Zr<sub>5</sub>NbC<sub>5</sub> [#12]
functional: HSE03
volume: 13.6 Å³ per atom

Sc<sub>3</sub>Ag<sub>3</sub>Te<sub>4</sub>Se<sub>2</sub> [#12]
functional: PET-MAD-S 1.6+D3(BJ) (machine-learned potential)
volume: 24.4 Å³ per atom

CsAgBiCl6 [C2]
functional: r²SCAN
volume: 36.2 Å³ per atom

VGeO4 [I41md]
functional: PET-OMat-S (machine-learned potential)
volume: 10.0 Å³ per atom

MgHf<sub>4</sub>In<sub>5</sub> [#123]
functional: PET-OMAD-S (machine-learned potential)
volume: 21.1 Å³ per atom

LaCu<sub>2</sub>Si<sub>2</sub> [#69]
functional: GGA-PBEsol
volume: 16.6 Å³ per atom

PdAgO2 [P2/m]
functional: GGA-PBEsol
volume: 13.0 Å³ per atom

Rb<sub>2</sub>CuTaSe<sub>4</sub> [#70]
functional: GGA-PBEsol
volume: 30.1 Å³ per atom
measured: volume = 31.01 Å³/atom (diffraction)

ScAlTa<sub>2</sub>O<sub>8</sub> [#65]
functional: MACE-MPA-0 (machine-learned potential)
volume: 11.4 Å³ per atom

ordered CoSi<sub>0.25</sub>Ge<sub>0.75</sub> [#8]
functional: BEEF-vdW
volume: 13.0 Å³ per atom

SrPb<sub>3</sub>Cu<sub>2</sub>O<sub>6</sub> [#5]
functional: MACE-MPA-0 (machine-learned potential)
volume: 15.4 Å³ per atom

tetragonal CeAu4Zn2 [I4/mmm]
functional: GGA-PBEsol
volume: 18.0 Å³ per atom

LiTaO<sub>2</sub> [#194]
functional: SevenNet-0 (machine-learned potential)
volume: 9.8 Å³ per atom

Sc3S2 [R-3c]
functional: r²SCAN+D3(BJ)
volume: 19.6 Å³ per atom

Zr6RuSe2 [P-62m]
functional: rMS-RPBEl
volume: 19.9 Å³ per atom

Ir12SnGe3 [P-42m]
functional: GGA-PBEsol
volume: 14.5 Å³ per atom

ZnSe [#136]
functional: PET-OMat-S+D3(BJ) (machine-learned potential)
volume: 23.9 Å³ per atom
measured: ZnSe (F-43m): volume = 22.55 Å³/atom (diffraction)

ordered Ba<sub>2</sub>Zn<sub>0.5</sub>Cd<sub>0.5</sub>AsSb [#8]
functional: GGA-PBEsol
volume: 33.1 Å³ per atom

MgCd3ZnS3Se2 [Cm]
functional: PET-OMAD-S (machine-learned potential)
volume: 24.4 Å³ per atom

TaAuZn<sub>2</sub> [#65]
functional: HSE
volume: 16.0 Å³ per atom

CuAl<sub>5</sub> [#123]
functional: GGA-PBEsol
volume: 15.2 Å³ per atom

SrZn<sub>2</sub>As<sub>2</sub> [#139]
functional: HSE
volume: 22.0 Å³ per atom

TaRh<sub>3</sub> [#166]
functional: MACE-MPA-0 (machine-learned potential)
volume: 14.9 Å³ per atom
measured: TaRh3 (Pm-3m): volume = 14.38 Å³/atom (diffraction)

V<sub>3</sub>Ag<sub>2</sub> [#69]
functional: GGA-PBEsol
remark: doubtful: it relaxed to a cell whose proportions differ from the given one's by over 8%
volume: 14.5 Å³ per atom